When V2MoO8 (space group C2) is calculated with DFT-HSE06 (remark: doubtful: a label or description may not fit the structure that was computed), the computed band gap is 1.72 eV.
We ran HSEsol+SOC on MgOZn3 (space group No. 221) and found that its computed band gap is 0.00 eV.
When BeCd2Se2Te (space group P3m1) (on the lattice of BeZn2Se2Te) is calculated with SCAN0, the computed band gap is 3.33 eV.
We ran DFT (LDA) on C14H8S2 (space group No. 14) and found that its computed band gap is 2.53 eV. Experimentally, C14H8S2 (P21/c) has an optical gap of 3.25 eV (powder, absorption edge in diffuse reflectance).